Calculated properties

Q: What does DFT-HSE06 give for ScIn3S6 in R3?
A: The calculated Eg (direct) is 2.51 eV and the calculated band gap with SOC is 2.37 eV.

Task: estimate the DFT-HSE06 result for AuYS2 in P6_3/mmc.
Answer: calculated Eg 2.66 eV

Task: estimate the DFT-r2SCAN result for alpha-quartz-type FePO4 in P3121.
Answer: calculated Eg 2.38 eV

Q: What does the Boltzmann equation for a metal (r2SCAN, scaled by Ziman's formula, with PBEsol's spin-orbit correction) give for Sc6BeTe2 in P-62m?
A: The phonon-limited resistivity at 77 K from the Ziman formula (r2SCAN, including any spin-orbit correction) is 24.81 micro-ohm cm.

Q: What does r2SCAN+rVV10 give for the (001) surface of N2O in Pnma?
A: The E_surf is 0.12 J/m2.

Task: estimate the DFT-r2SCAN result for Zr2Ge3Si in Pmma.
Answer: incompressibility 120 GPa

Task: estimate the DFT-r2SCAN result for CaPtO3 in Cmcm.
Answer: energy separation to the next conduction band at the CBM 0.05 eV, minimum splitting between the top two valence bands near the VBM 0.16 eV, smallest principal effective mass of holes 1.03 m_0, hole effective mass in the heaviest direction 24.46 m_0, magnitude of the exchange splitting of the valence band edge 0.00 eV and separation ΔE between the top valence band and the next lower band at the hole band edge 0.32 eV

Task: estimate the vdW-DF-cx result for Y2N in P-3m1.
Answer: ρ_calc 5.15 g/cm³, energy relative to competing phases 95 meV/atom and density of states at the Fermi energy 1.16 per eV per atom

Task: estimate the Boltzmann equation in r2SCAN+U result for Mn2TiO4 in P4322.
Answer: proportion of κ_lat due to intermode phonon tunnelling at room temperature (Boltzmann transport, r²SCAN+U) 9.69 % and mean relative phonon linewidth at room temperature (r2SCAN+U) 3.1 %

Task: estimate the Boltzmann equation in r2SCAN+rVV10 result for AuY5Te4 in I4/m.
Answer: Wigner coherence term as a fraction of the total lattice thermal conductivity at room temperature (r2SCAN, Boltzmann transport) 2.73 % and r2SCAN Boltzmann-equation mean phonon linewidth relative to frequency at room temperature 0.94 %

Q: What does r2SCAN+rVV10 give for SiSe in Cmc21?
A: The shear modulus is 21 GPa and the Young's modulus E is 51 GPa.

Q: What does DFT-HSE06 give for Cu2SiSeS2 in Imm2?
A: The calculated Eg (direct) is 1.35 eV and the calculated band gap with SOC is 1.27 eV.

Task: estimate the phonons alone in r2SCAN, at 300 K result for MgZr3 in Pm-3n.
Answer: electron λ_mfp(300 K) 2.7 nm and phonon-limited electrical resistivity at room temperature 80.22 micro-ohm cm

Task: estimate the DFT-r2SCAN result for NbRhP in Pnma.
Answer: incompressibility 246 GPa

Q: What does r2SCAN+rVV10 give for a (11-1)-oriented surface of C8N2F4 in C2?
A: The E_surf is 0.13 J/m2.

Task: estimate the r2SCAN+rVV10 result for ZnAs2 in I4_122.
Answer: net magnetization 0.00 μB/atom

Q: What does DFT-r2SCAN give for the (332) surface of Nb8Ru in I4/mmm?
A: The work function φ is 3.76 eV.

Q: What does Boltzmann transport at a constant relaxation time (r2SCAN's bands fitted to HSE06's, with spin-orbit coupling) give for SrLi2SiO4 in P3_121 (temperature: 900, bands: hse06, doping: 19)?
A: The p-type Seebeck coefficient S (10¹⁹ cm⁻³, 900 K, CRTA) is 678 uV/K, the m*_cond (10¹⁹ holes/cm³, 900 K) is 18.72 m_0, the Nv*K* for 10¹⁹ holes/cm³ at T = 900 K is 0.2, the (S²σ)_max for hole doping (CRTA, τ = 10 fs, T = 900 K) is 11.5 μW/(cm K²), the doping-optimized p-type power factor along the most favorable axis at 900 K for a 10 fs scattering time is 11.7 μW/(cm K²) and the ratio of the maximum p-type power factor along the best axis to the worst-axis power factor at the same carrier concentration and 900 K is 1.0.

Q: What does r2SCAN+rVV10 give for calciotantite (Ta4CaO11)?
A: The ρ_calc is 7.63 g/cm³, the energy relative to competing phases is -7 meV/atom and the E_coh is 7.44 eV/atom.
As measured, it has a density of 7.58 g/cm³ (directly measured density).

Q: What does DFT-r2SCAN give for NbZrO4F in P222_1?
A: The ρ_calc is 4.75 g/cm³, the energy relative to competing phases is 37 meV/atom and the E_coh is 6.82 eV/atom.

Q: What does r2SCAN+rVV10 give for a (221)-oriented surface of SnGa6Te10 in C2 (remark: perhaps lowered by a distortion)?
A: The E_surf is 0.39 J/m2.

Task: estimate the DFT-PBEsol result for a (0001)-oriented surface of Au6NaCs8 in R-3.
Answer: work function φ 1.58 eV

Task: estimate the DFT-r2SCAN result for Zn3GdN3 in P6_3/mmc.
Answer: net magnetization 0.00 μB/atom

Task: estimate the Meep, on r2SCAN result for Cr4InSe8 in F-43m.
Answer: polarization extinction ratio (PER) of the wire grid at 365 nm 23.1 dB and TM transmittance of the wire-grid polarizer at 365 nm 67 %

Q: What does r2SCAN+D4 give for SbSiTe3 in R-3?
A: The ρ_calc is 5.40 g/cm³ and the energy relative to competing phases is -22 meV/atom.

Q: What does DFT-r2SCAN give for ZrTe4 in P4/mcc (remark: without scattering by electrons; metallic, and in good metals electrons carry most of the heat; the lattice part leaves out scattering by electrons, so may be too high)?
A: The κe (Wiedemann–Franz, 300 K) is 8.10 W m⁻¹ K⁻¹, the aa component of the lattice thermal conductivity tensor at room temperature (BTE with r2SCAN force constants) is 3.28 W m⁻¹ K⁻¹, the κL along b at room temperature (r2SCAN, phonon BTE) is 3.28 W m⁻¹ K⁻¹, the c-axis phonon thermal conductivity κph at room temperature (Boltzmann transport equation, r²SCAN meta-GGA) is 5.31 W m⁻¹ K⁻¹, the isotopically pure average lattice thermal conductivity at room temperature (r2SCAN, BTE) is 4.02 W m⁻¹ K⁻¹ and the κL along the highest-κ direction at room temperature (r2SCAN, BTE) is 5.31 W m⁻¹ K⁻¹.

Q: What does DFT-r2SCAN give for Mo2As3 in C2/m?
A: The r2SCAN resistivity of a square wire of width 8 nm at room temperature, including any spin-orbit correction is 128.5 micro-ohm cm, the electron transport relaxation time τtr at room temperature (Drude model, r2SCAN, incl. any SOC correction) is 9.6 fs, the phonon-limited resistivity at 77 K from the Ziman formula (r2SCAN, including any spin-orbit correction) is 16.84 micro-ohm cm, the bare plasma frequency from the r2SCAN functional, after any correction for spin-orbit effects is 2.06 eV, the temperature coefficient of the phonon-limited resistivity at room temperature (r2SCAN, with any spin-orbit correction) is 0.370 % per K and the maximum-to-minimum directional resistivity ratio is 2.68.

Task: estimate the Boltzmann equation in r2SCAN result for W2NdNaO8 in I-4.
Answer: Wigner coherence term as a fraction of the total lattice thermal conductivity at room temperature (r2SCAN, Boltzmann transport) 14.48 %, ratio of maximum to minimum directional lattice thermal conductivity at room temperature from the Boltzmann transport equation with the r2SCAN functional 1.28, r2SCAN phonon thermal conductivity κph in the direction of poorest heat conduction at room temperature 1.79 W m⁻¹ K⁻¹, r2SCAN Boltzmann-equation mean phonon linewidth relative to frequency at room temperature 3.23 % and r2SCAN BTE lattice thermal conductivity at room temperature, averaged over x, y and z 2.13 W m⁻¹ K⁻¹

Q: What does DFT-HSE06 give for CsCuZrS3 in Cmcm?
A: The calculated Eg (direct) is 1.50 eV.
Measurements on CsCuZrS3 (Cmcm) find a band gap of 1.42 eV (diffuse reflectance).

Q: What does DFT-r2SCAN give for Mn7C3 in Pnma?
A: The largest atomic magnetic moment is 3.10 μ_B, the magnetisation μ0M is 0.00 T and the Fermi-level spin polarization magnitude is 0.00 %.

Task: estimate the r2SCANh result for Al4TiO8 in C2/m (remark: without LO-TO splitting).
Answer: maximum zone-center phonon frequency (no LO-TO splitting) 909 cm⁻¹

Q: What does r2SCAN, quasi-harmonic to first order give for CsCl-type CoFe?
A: The average linear CTE at room temperature (r2SCAN) is 7.99 ×10⁻⁶ K⁻¹, the mean αL (r²SCAN, 300–1000 K) is 8.5 ×10⁻⁶ K⁻¹, the r2SCAN-calculated mean Grüneisen constant at room temperature is 1.43 and the thermal pressure coefficient αK_T at room temperature calculated with r²SCAN is 4.70 MPa/K.